Benchmark for Rb2Co2O3 (Pnma)

### Volume
| source | value | notes |
|---|---|---|
| r2SCAN+U | 20.39 Å³/atom | calculated |
| experiment | 20.31 Å³/atom | diffraction |